Computed values

wurtzite ZnS | DFT (PBE) | lowest zone-center optical phonon frequency (negative if imaginary) 67.51 cm-1
KZnP (space group P6₃/mmc, No. 194), +2% isotropic strain within the (0001) plane | PET-OMat-S+D3(BJ) (machine-learned potential) | cell volume per atom 24.5 Å3/atom; vs expt.: unstrained KZnP (P63/mmc): volume = 24.48 Å³/atom (diffraction)
ordered Zr₀.₅Ti₀.₅O₂ (space group Cm, No. 8) | DFT (PBEsol) | minimum distance from O to its nearest neighbors 1.740 Å | maximum first-shell O–neighbour separation r_max 2.289 Å
wurtzite ZnTe (space group P63mc) | DFT (PBE) | cell volume per atom 29.4 Å3/atom; vs expt.: volume = 27.59 Å³/atom (diffraction)
TiSSe, sheet | DFT (PBEsol) | electronic density of states near the Fermi level (within about 0.2 eV) 0.214 states/eV per atom
HfSSe (space group P3m1, No. 156) | SevenNet-0+D3(BJ) (machine-learned potential) | cell volume per atom 22.5 Å3/atom
PbSi₃O₈ (space group Cmmm, No. 65) | DFT (PBE) | harmonic average of the effective mass of holes over crystal directions 1.532 m0
Ba₃ZrTi₂O₉ (space group P4mm, No. 99), uniaxially strained by +1% along [001] | DFT (PBEsol) | elastic strain energy 0.456 meV/atom | uniaxial normal stress (compression negative) 1.086 GPa
Pt2Ni2GeSi3 (space group Pm), +0.8% biaxial strain in the (001) plane | DFT (PBEsol) | electronic density of states near the Fermi level (within about 0.2 eV) 0.329 states/eV per atom | elastic strain energy 1.454 meV/atom | direction-averaged in-plane stress σip (positive for tension) 2.206 GPa
W2Mo2Ru3Rh (space group Pm) | DFT (PBEsol) | calculated VBM–CBM gap 0.00 eV
BaCO₃ (space group P6₃/mmc, No. 194) | DFT-LDA | calculated VBM–CBM gap 3.63 eV
Si4Ge3Sn (space group Pmm2) | DFT (PBEsol) | cell volume per atom 23.1 Å3/atom
Na₂FCl (space group P4/mmm, No. 123) | DFT (PBEsol) | unit-cell edge length a 3.710 Å | lattice parameter c 5.213 Å | ρ 2.323 g/cm^3 | mean nearest-neighbour (NN) spacing 2.607 Å
Li₂NiAlO₄ (space group C2/m, No. 12), -0.75% isotropic strain within the (001) plane | DFT (PBE) | electronic density of states near the Fermi level (within about 0.2 eV) 0.266 states/eV per atom | electron spin polarization in an energy window around EF 100 % | largest atomic spin magnetic moment 0.775 μ_B
MnRuCo2Ni4 (space group Pmm2) | DFT (PBEsol) (remark: doubtful) | net magnetization 0.84 μB/atom
HfTiSi2O8 (space group I-4m2) | HSE06 hybrid DFT | calculated VBM–CBM gap 4.24 eV